Simulation summary

We ran rVV10 on Sc$_5$Ge$_3$ (space group No. 193) and found that its cell volume per atom is 20.4 Å3/atom.
When Li$_2$In$_2$SiS$_6$ (space group No. 9) is calculated with B3LYP, the formation energy from the elements is -1.03 eV atom⁻¹.
When Bi2MnTe4 (space group R-3m) is calculated with RPBE (remark: it relaxed far from the starting structure; from a calculation that gave no moduli), the elastic stiffness constant C$_{11}$ is 41.6 GPa, the elastic stiffness constant C$_{12}$ is 12.3 GPa, the elastic stiffness constant C$_{13}$ is 0.6 GPa, the elastic stiffness constant C$_{33}$ is 1.6 GPa, the elastic stiffness constant C$_{44}$ is 0.1 GPa and the elastic stiffness constant C$_{66}$ is 14.6 GPa.
We ran r2SCAN+rVV10 on orthorhombic perovskite LaGaO$_3$ and found that its static k value is 26.0. In experiments on it, the static permittivity is 25 (perovskite, 298 K).
We ran MS2 on Cu$_{12}$Sb$_4$S$_{13}$ tetrahedrite and found that its total magnetic moment per atom is 0.07 Bohr magnetons per atom.
We ran vdW-DF2 on cotunnite-type CaH$_2$ and found that its unit-cell edge length a is 5.973 angstrom, its cell length b is 3.585 angstrom and its cell parameter along the c axis is 6.847 angstrom. In experiments on CaH2 (Pnma), a = 5.925, b = 3.581, c = 6.776 Å (diffraction, on the paper's own axes).
When LaTi$_2$Al$_{20}$ (space group No. 227) is calculated with rVV10, the unit-cell edge length a is 14.747 angstrom. In experiments on it, a = 14.771 Å (298 K, diffraction).
When SrCd2Sb2 (space group P-3m1) is calculated with PBE0, the computed bandgap energy is 1.16 eV.
We ran r2SCAN on CaTe$_2$O$_5$ (space group No. 14) and found that its unit-cell edge length a is 9.469 angstrom, its cell length b is 5.735 angstrom, its cell parameter along the c axis is 11.093 angstrom and its crystallographic angle β is 114.76 °.
When cubic Laves phase HoRh$_2$ is calculated with r2SCANh, the formation energy from the elements is -0.87 eV atom⁻¹.
When cubic VN is calculated with optB86b-vdW, the formation energy from the elements is -1.19 eV atom⁻¹. In experiments on VN (Fm-3m), the formation enthalpy is -217.9 kJ/mol (298 K, Kubaschewski thermochemical tables).
We ran HSE06 on wurtzite BeO (space group No. 186) and found that its unit-cell edge length a is 2.686 angstrom and its cell parameter along the c axis is 4.359 angstrom. In the lab, BeO (P63mc) shows a = 2.698 Å.
We ran G₀W₀@r2SCAN on hexagonal InGaO$_3$ (on the r2SCAN structure) and found that its computed smallest valence-to-conduction band separation at the same k-point is 3.94 eV. In the lab, InGaO3 (β-Ga2O3 type, C2/m) shows a band gap of 3.3 eV (approximate).
When triclinic CuWO4 (space group P-1) is calculated with PET-OMat, Reuss's bound at 300 K, on a structure that the potential relaxed and DFT didn't, the incompressibility is 59 GPa. In experiments on it, the bulk modulus is 139 GPa (triclinic cuproscheelite, high-pressure powder x-ray diffraction).
When Fe2P (space group P-62m) is calculated with rVV10, the spin moment at the Fe site is 2.14 μ_B. In experiments on Fe2P (P-62m), the ordered moment is 0.92 μB (single crystal, for Fe, 77 K, polarized neutron diffraction at liquid-nitrogen temperature).
When BeTe (space group No. 216) is calculated with r2SCAN+rVV10, the cohesive energy is 3.66 eV atom⁻¹. In the lab, it shows a cohesive energy of 661 kJ/mol, or 3.43 eV per atom (heats of formation).
We ran PBEsol on Rb4Ge(P2Se6)2 (space group Pca21) and found that its unit-cell edge length a is 14.419 angstrom, its cell length b is 7.178 angstrom and its cell parameter along the c axis is 24.154 angstrom. Experimentally, it has a = 14.188, b = 7.357, c = 24.291 Å (293 K, diffraction, on the paper's own axes).
When ThSi2-type BaGe$_2$ is calculated with rVV10, the cell volume per atom is 29.3 Å3/atom. Measurements on BaGe2 (I41/amd) find a volume of 27.76 Å³/atom (diffraction).
When CsCl-type GdRh is calculated with rVV10, the spin moment at the Gd site is 6.96 μ_B and the spin moment at the Rh site is 0.11 μ_B.
When Ca4Al6WO16 (space group I-43m) is calculated with PBE+D3 (remark: D3 may have made this false), the cell volume per atom is 15.3 Å3/atom. As measured, Ca4Al6WO16 (I-43m) has a volume of 14.85 Å³/atom (diffraction).
When TiFe (space group No. 221) is calculated with PBE+D3, the total magnetic moment per atom is 0.00 Bohr magnetons per atom.
We ran OFR2 on YbAs (space group No. 225) and found that its cell volume per atom is 23.3 Å3/atom. As measured, it has a volume of 23.12 Å³/atom (diffraction).
When B2 ScAl (space group Pm-3m) is calculated with BEEF-vdW, the unit-cell edge length a is 3.370 angstrom. In experiments on it, a = 3.45 Å (CsCl type, 298 K).
When Pd$_2$Si (space group No. 189) is calculated with BEEF-vdW, the longitudinal elastic wave velocity is 5.02 km s⁻¹, the transverse speed of sound is 2.29 km s⁻¹ and the Debye temperature θ$_D$ is 305 K. In the lab, Pd2Si (P-62m) shows a Debye temperature of 337 K (calorimetric, low-temperature specific heat).